Calculated properties

formula; space group; method; remark; E_form [eV atom⁻¹]; lab value
Li₄Fe₃CoO₈; R3̄m, #166; LDA; doubtful: it includes the strain energy of another functional's geometry; -1.80; -
berlinite (AlPO₄); -; GGA-PBE; doubtful: it includes the strain energy of another functional's geometry; -2.55; formation enthalpy = -1734 kJ/mol (298.15 K, HF solution calorimetry of Juza et al.)
W2IrNi; Pmmm; GGA-PBE; -; -0.11; -
IrPtSi2; Pmn21; PET-OMat-S (machine-learned potential); -; -0.73; -
Fe₃PtPd₄Ni₄; Pmm2, #25; MACE-MPA-0 (machine-learned potential); -; -0.09; -
NaLiS; P6₃/mmc, #194; GGA-PBE; -; -1.17; -
Bi₂RuFeO₆; R3, #146; AM05; -; -1.05; -
211 MAX phase Ti₂AlC; -; GGA-PBEsol; -; -0.77; -
In2Al2P3As; Amm2; GGA-PBE; -; -0.40; -
TaVO₅; I4mm, #107; GGA-PBEsol; doubtful: it includes the strain energy of another functional's geometry; -2.43; -
SnReS₄; P2/m, #10; rVV10; doubtful: it includes the strain energy of another functional's geometry; -0.40; -
WTi₃O₈; C2/m, #12; r²SCAN; -; -3.01; -